DFT results

Q: What does MS-PBEl give for Ca3Ag2Zn [No. 12]?
A: The density of states N(E) averaged over approximately EF ± 0.4 eV is 0.675 states/eV per atom.

Task: estimate the GGA-PBEsol result for Mn2Fe4Co3Ni3 [No. 6] (remark: doubtful).
Answer: density of states N(E) averaged over approximately EF ± 0.4 eV 1.317 states/eV per atom, spin polarisation in the vicinity of the Fermi level 10.23 % and largest local spin magnetic moment μ_spin 2.405 μB

Q: What does GGA-PBEsol give for a neutral native Sb interstitial (Sb_i) in La3Sb2S [No. 164] (24-atom cell) (remark: doubtful: the average over energy may be far from the value at the Fermi level itself, and can even change the other way)?
A: The density of states N(E) averaged over approximately EF ± 0.4 eV is 0.381 states/eV per atom.

Q: What does HSE give for Si substituting for Al in Sc4AlN3 [P63/mmc] (25% Si)?
A: The density of states N(E) averaged over approximately EF ± 0.4 eV is 0.167 states/eV per atom.

Task: estimate the r²SCAN+SOC result for CaAu2In [No. 194].
Answer: density of states N(E) averaged over approximately EF ± 0.4 eV 0.361 states/eV per atom

Q: What does MS1 give for Mn4FeGe3 [No. 162]?
A: The density of states N(E) averaged over approximately EF ± 0.4 eV is 0.430 states/eV per atom, the spin polarisation in the vicinity of the Fermi level is -19.81 % and the largest local spin magnetic moment μ_spin is 3.483 μB.

Task: estimate the GGA-PBEsol result for GeCu2O4 [No. 70] (remark: not the ground state).
Answer: density of states N(E) averaged over approximately EF ± 0.4 eV 0.318 states/eV per atom, spin polarisation in the vicinity of the Fermi level -1.29 % and largest local spin magnetic moment μ_spin 0.492 μB
When GeCu2O4 (I41/amd) is measured, the ordered moment is 0.89 μB (for Cu, 2 K, neutron powder diffraction).

Task: estimate the OFR2 result for Au substituting for Pt (11-fold site) in Pt2Ge [P31m] (1 in 18).
Answer: density of states N(E) averaged over approximately EF ± 0.4 eV 0.178 states/eV per atom

Q: What does LDA give for Ag2GaAl4 [No. 166]?
A: The density of states N(E) averaged over approximately EF ± 0.4 eV is 0.312 states/eV per atom.

Q: What does HSE12s give for PtGe2 [No. 2]?
A: The density of states N(E) averaged over approximately EF ± 0.4 eV is 0.347 states/eV per atom.

Task: estimate the optB86b-vdW result for a neutral Nb monovacancy (V_Nb) (next to 8 Ge and 2 Si) in Ti2Nb2Ge7Si [No. 5] (24-atom cell).
Answer: density of states N(E) averaged over approximately EF ± 0.4 eV 0.389 states/eV per atom

Task: estimate the GAM result for Zr6C2N [No. 162].
Answer: density of states N(E) averaged over approximately EF ± 0.4 eV 0.784 states/eV per atom